Computed values

formula, symmetry, theory, volume [Å³ per atom], measured
monoclinic NbSeCl₃, No. 13, r2SCAN+D4, 25, "volume 25.03 Å³/atom (293 K, diffraction)"
hexagonal Th₃U₂Sb₄, No. 193, r2SCAN+rVV10, 28, -
rhombohedral Y₃Mg₂N₄Cl, No. 166, DFT-r2SCAN, 15, -
hexagonal Pa₂Re, No. 191, DFT-PBE, 20, -
trigonal RaBa₂Cl₆, No. 164, r2SCAN+rVV10, 33, -
tetragonal Tl₂MnSe₄, No. 82, DFT-r2SCAN, 29, -
BaHgSnS4, Ama2, DFT-PBE, 29, BaHgSnS4 (Pnn2): volume 27.66 Å³/atom (diffraction)
hexagonal W₂Be₂C₃, No. 187, DFT-r2SCAN, 9, -
PbHfF6, Cmme, DFT-r2SCAN, 14, -
rhombohedral Tm₃Sc₄S₈, No. 166, DFT-PBE, 20, -
monoclinic Ba(IO₃)₂ (barium iodate), No. 15, DFT-PBE, 21, -
orthorhombic K₂PbNi₂(CN)₄, No. 42, DFT-r2SCAN, 18, -